First-principles data

Y4Te3S4 (C2/m); HSEsol; calculated least direct gap 2.09 eV; density 4.87 g/cm³; energy above competing phases 1 meV/atom
SnHfS3 (Pnma, orthorhombic); HSE; calculated least direct gap 1.67 eV
LiScZrO4 (Pmc21); HSE; calculated least direct gap 5.63 eV
M'-type yttrium orthotantalate; HSE; calculated least direct gap 6.10 eV; vs observed: YTaO4 (C2/c): band gap = 5.0 eV (transmittance)